DFT results

intermetallic Mg2Ru5Sn3 [C2/m, monoclinic], compare: mixture by LDA against the same mixture => LDA energy relative to the mixture of competing phases 27 meV per atom
Eu2HOBr [Cmme, orthorhombic] by DFT-r2SCAN => volume per atom 21 Å^3/atom
zirconium oxide ZrO2 [I4/m, tetragonal] by DFT-PBE => density ρ 4.14 g/cm^3, decomposition energy (negative if stable) 103 meV per atom, cohesive energy per atom 7.46 eV per atom; vs lab value: ZrO2 (phase not stated): density = 5.89 g/cm³, cohesive energy = 7.573 eV per atom (heats of formation)
lanthanum titanium nitride La3Ti2N6 [I4/mmm, tetragonal] by DFT-r2SCAN => heat of formation -1.6 eV per atom
lanthanum ruthenium boride La3Ru8B6 [Fmmm, orthorhombic] by DFT-r2SCAN => heat of formation -0.5 eV per atom
potassium arsenide K3As7 [P-3, trigonal] by r2SCAN+rVV10 => density ρ 3.17 g/cm^3, cohesive energy per atom 2.84 eV per atom
Cs2Au4Be [F-43m] by DFT-r2SCAN => net magnetization 0.0 Bohr magnetons per atom
BaTe2 [I4/mcm], temperature: 300 by Boltzmann equation in PET-MAD (on a structure that the potential relaxed and DFT didn't) => cutoff MFP giving half of the total lattice thermal conductivity at room temperature by the BTE with a machine-learned force field 12.9 nm
tantalum niobium selenide TaNb4Se4 [I4/m, tetragonal] by r2SCAN+rVV10 => density ρ 8.57 g/cm^3, cohesive energy per atom 5.93 eV per atom, total DOS at the Fermi energy 0.453 per eV per atom
intermetallic Sc2MnCo3 [R-3m, rhombohedral] by DFT-r2SCAN => net magnetization 1.1 Bohr magnetons per atom
RaSr2TeO6 [R3, rhombohedral] by DFT-r2SCAN => density ρ 6.57 g/cm^3, cohesive energy per atom 4.94 eV per atom
rubidium sodium iron fluoride Rb2NaFeF6 [Fm-3m, cubic] by r2SCAN+U => volume per atom 15 Å^3/atom; vs lab value: volume = 15.15 Å³/atom (293 K, diffraction)
AgHgSbTe3 [Cc] by DFT-PBE => heat of formation -0.1 eV per atom
GeVO4 [I41md, tetragonal], metal: Li, role: cathode by DFT-r2SCAN => V_avg (vs. Li, lower cutoff 1.5 V) 2.37 V, specific capacity for lithium down to 1.5 V 429 mAh/g, ΔV/V (Li half-cell, discharged to 1.5 V) 86 %
tungstenite (WS2) [P63/mmc, hexagonal] by DFT-r2SCAN => modulus of rigidity (G) 32 GPa, E-modulus 77 GPa; vs lab value: WS2 (P63/mmc): Young's modulus = 302.4 GPa (monolayer)
NH4VHCl2 [P21/m] by r2SCAN+rVV10 => maximum on-site magnetic moment 1.81 μ_B, μ_0M_s 0.00 T, magnetic energy difference ΔE = E_other − EFM (lowest-energy other order) -265.1 meV per magnetic atom
nickel manganese chromium oxide NiMnCrO4 [Imma, orthorhombic] by r2SCAN+U => calculated bandgap energy 0.0 eV
calcium aluminum niobium oxide Ca2AlNbO6 [P21/c, monoclinic] by DFT-HSE06 => calculated bandgap energy 5.2 eV
intermetallic K2LiLuBi2 [P-4m2, tetragonal] by DFT-HSE06 => calculated bandgap energy 1.7 eV
La2O2(CN2) [Fmmm, orthorhombic] by r2SCAN+rVV10 => heat of formation -2.3 eV per atom
La2HfN2Te2 [I4/mmm, tetragonal] by r2SCAN+rVV10 => volume per atom 22 Å^3/atom
titanium niobium nitride TiNbN2 [R-3m, rhombohedral] by DFT-r2SCAN => net magnetization 0.0 Bohr magnetons per atom
Ba2MnNbO6 [I4/mmm] by r2SCAN+U => density ρ 6.40 g/cm^3, decomposition energy (negative if stable) 1 meV per atom
Hg2GeO4 [I41/a, tetragonal] by r2SCAN+U => density ρ 6.92 g/cm^3
chromium manganese aluminum boride CrMn2AlB4 [Pmmm, orthorhombic] by DFT-PBEsol => maximum on-site magnetic moment 0.86 μ_B, μ_0M_s 0.00 T, spin polarization ratio at the Fermi energy (absolute value) 0.0 %, magnetic energy difference ΔE = E_other − EFM (lowest-energy other order) -25 meV per magnetic atom
praseodymium iron antimonide Pr6Fe13Sb [I4/mcm, tetragonal] by DFT-r2SCAN (remark: 4f moments left out) => maximum on-site magnetic moment 2.93 μ_B, μ_0M_s 0.00 T, spin polarization ratio at the Fermi energy (absolute value) 0.0 %, magnetic energy difference ΔE = E_other − EFM (lowest-energy other order) -5 meV per magnetic atom
barium strontium ruthenium oxide BaSrRu2O6 [Pmma, orthorhombic] by DFT-r2SCAN => maximum on-site magnetic moment 1.11 μ_B, μ_0M_s 0.37 T, spin polarization ratio at the Fermi energy (absolute value) 90 %, magnetic energy difference ΔE = E_other − EFM (lowest-energy other order) 81 meV per magnetic atom
barium niobium sulfide BaNbS3 [P63/mmc, hexagonal] by r2SCAN+rVV10 => heat of formation -1.8 eV per atom
intermetallic TiNb [Fd-3m, cubic], spin polarisation off by DFT-PBE => modulus of rigidity (G) 23 GPa, E-modulus 66 GPa; vs lab value: Ti0.5Nb0.5 (alloy, Im-3m): Young's modulus = 85 GPa (polycrystal, annealed 800 °C and water quenched)
lithium copper chloride Li4CuCl5 [P2/m, monoclinic] by DFT-PBEsol => net magnetization 0.0 Bohr magnetons per atom
CdCO3 [Pnma, orthorhombic] by DFT-r2SCAN => heat of formation -1.5 eV per atom; vs lab value: CdCO3 (R-3c): formation enthalpy = -1.556 eV/atom
sodium gold sulfide Na3AuS2 [R-3c, rhombohedral] by r2SCAN+rVV10 => density ρ 4.02 g/cm^3, decomposition energy (negative if stable) -22 meV per atom, cohesive energy per atom 3.26 eV per atom